Computed values

Crystal, Symmetry, Case, observed, Method, Remark, Result
K2HfF6, C2/c, +2% biaxial strain in the (001) plane, -, PBEsol, -, volume 14.5 Å³/atom
WC-type NbN, P-6m2, +2% uniaxial strain along [0001], -, PBEsol, -, mean transverse strain -0.342 %
VLiO3, No. 148, -, "VLiO3 (C2/c): band gap = 3.1 eV (powder, 295 K, diffuse reflectance)", PBE, -, calculated band gap 2.59 eV
Al4CuIrRu2, No. 47, under biaxial strain of +1.5% in the (100) plane, -, PBE, -, longest distance from Cu to its first shell of neighbours 3.011 Å; strain normal to the (100) plane -1.156 %
In2GdLu, No. 225, -, -, PBE, -, largest spin moment on one atom 7.034 μB; Poisson's ratio (Hill average) 0.331
VSn2S6, P-3m1, at 3 GPa, -, rev-vdW-DF2, -, lattice constant a 3.532 Å; lattice constant c 16.38 Å; density 4.512 g/cm³; mean distance to the nearest neighbour 2.502 Å
ordered W0.25Mo0.75S2, No. 8, -, -, PET-OMat-S+D3(BJ) (machine-learned potential), -, volume 17.5 Å³/atom
CaSb2, No. 11, -, "a = 4.74, b = 4.18, c = 9.071 Å (monoclinic, 300 K, powder XRD, on the paper's own axes)", PBEsol, -, density 5.785 g/cm³; mean distance to the nearest neighbour 3.099 Å; lattice constant a 4.579 Å; lattice constant b 4.268 Å; lattice constant c 8.636 Å; β of the conventional cell 105.3 °
CuAu-ordered Ga0.5Al0.5As, No. 115, uniaxial [001] strain of +2%, -, r²SCAN, without LO-TO splitting, highest zone-center phonon frequency 373 cm-1
Ge2TeSe, Pmc21, -, -, HSE06, -, calculated band gap 0.96 eV
Si2CGe, P3m1, -1.5% uniaxial strain along [0001], -, r²SCAN, -, calculated band gap 0.00 eV
Bi2Sb2SeS3Te2, -, sheet, -, HSE06, -, calculated band gap 1.42 eV
MoTiCrN3, No. 156, lattice parameters set to CrTiZrN3 values, -, PBE, -, net magnetic moment 0.45 μB/atom
hexagonal Li3Sb, -, -, -, PBE, -, elastic constant C33 73.42 GPa; elastic constant C44 15.89 GPa
VMoCSi, P3m1, -, -, PBEsol, -, density 6.636 g/cm³; mean distance to the nearest neighbour 2.224 Å; lattice constant a 2.857 Å; lattice constant c 6.621 Å; mean distance from the V site to its 3 nearest neighbours 2.099 Å
CdSnSTe, No. 160, -, -, PBE, doubtful, lattice constant c 20.77 Å